First-principles data

Compound	Space group	Case	Functional	Remark	Maximum zone-center phonon frequency (no LO-TO splitting) [1/cm]	observed
cooperite (platinum monosulfide)	-	-	PET-OMat-S (machine-learned potential)	without LO-TO splitting	451	-
ordered Sr0.5Ca0.5HfO3	Imm2, No. 44	-	HSE03+SOC	without LO-TO splitting	818	-
NaLiHgF6	P312, No. 149	-	DFT (PBEsol)	without LO-TO splitting	448	-
CaB2TiO6	R-3c, No. 167	constrained to the CaB2HfO6 lattice	DFT (PBEsol)	without LO-TO splitting	1168	-
InNbO4	P2/c	-	DFT (PBEsol)	without LO-TO splitting	791	highest zone-centre phonon = 817 cm⁻¹ (powder, Raman spectroscopy)
Ba2Li3Ge	R-3m, No. 166	-	PET-MAD-S 1.6 (machine-learned potential)	doubtful: it relaxed to a cell whose proportions differ from the given one's by over 8%; without LO-TO splitting	315	-
Li2LaAlO4	I-42m, No. 121	under biaxial strain of +2.4% in the (110) plane	DFT (r2SCAN)	without LO-TO splitting	684	-
RbAgO2	Pmmm	-	N12	without LO-TO splitting	552	-
LaTiTaO6	P-31c, No. 163	-	DFT (r2SCAN)	without LO-TO splitting	756	-
Ra2TlTaO6	Fm-3m, No. 225	-	DFT (PBEsol)	without LO-TO splitting	769	-
SrCaNI	P-3m1, No. 164	under biaxial strain of -1.5% in the (0001) plane	DFT (r2SCAN)	without LO-TO splitting	459	-
CdHgS2	R3m	-	hybrid DFT (HSE06)	without LO-TO splitting	294	-